Computed values

Compound	Symmetry	experiment	Functional	Result
fluorite-type cobalt disilicide	Fm3̄m, #225	a = 5.37 Å (CaF2 type)	r²SCAN	a-axis lattice constant 5.314 Å
BaV2O6·H2O	P212121	-	GGA-PBEsol	a-axis lattice constant 7.332 Å; b-axis lattice constant 8.942 Å; lattice parameter c 9.864 Å
Bi₂Ba₃TeO₉	P3̄c1, #165	a = 6.183, c = 14.864 Å (diffraction)	r2SCANh	a-axis lattice constant 6.197 Å; lattice parameter c 14.780 Å
wakefieldite (yttrium orthovanadate)	-	a = 7.144 Å (tetragonal)	r2SCAN+D3	a-axis lattice constant 7.107 Å; lattice parameter c 6.273 Å